DFT results

Formula & Space group & measured & Method & Cell volume per atom [Å³ per atom] \\
\hline
orthorhombic Mg2TeS & Pna2_1, no. 33 & - & r²SCAN+rVV10 & 27.4 \\
monoclinic titania & C2/m, no. 12 & TiO2 (P42/mnm): volume 10.41 Å³/atom (diffraction) & DFT (r2SCAN) & 12.6 \\
hexagonal Ti5HgB8 & P-6m2, no. 187 & - & DFT (r2SCAN) & 10.0 \\
cubic LiNiH3 & Pm-3m, no. 221 & - & DFT (PBEsol) & 6.6 \\
tetragonal Sr3In2O6 & I4/mmm, no. 139 & - & hybrid DFT (HSE06) & 15.7 \\
tetragonal HgP2 & I4_122, no. 98 & - & r²SCAN+rVV10 & 22.1 \\
rhombohedral IrAlSi6 & R-3m, no. 166 & - & DFT (r2SCAN) & 18.6 \\
tetragonal Ga2TeS4 & I4/m, no. 87 & - & HSE06+D3 & 21.9 \\